First-principles data

| formula | symmetry | system | observed | theory | result |
|---|---|---|---|---|---|
| rock salt SnSe | - | (001) face, 11.9 Å slab | bulk SnSe (orthorhombic GeS type, Pnma): band gap = 0.9 eV | DFT-HSE06 | calculated electronic band gap 0.68 eV |
| rock salt KF | - | (001) face, 21.3 Å slab | - | SevenNet-l3i5 (machine-learned potential) | surface energy per unit area 0.19 J/m² |
| ZnMgGe2Sb4 | I-4 | neutral antimony-on-zinc antisite defect, 32-atom supercell | - | DFT-PBEsol | average outward displacement of the defect's nearest neighbors 0.260 Å; maximum displacement of a host atom from its unrelaxed position 0.272 Å |
| RuIrO4 | P-421m | Bi substituting for Ru, 1 in 4 | - | DFT-r2SCAN | unit-cell parameter a 4.561 Å; c-axis lattice parameter 6.386 Å; mean dopant–neighbour distance over the 6 closest atoms 2.127 Å; change in average atomic volume 4.535 % |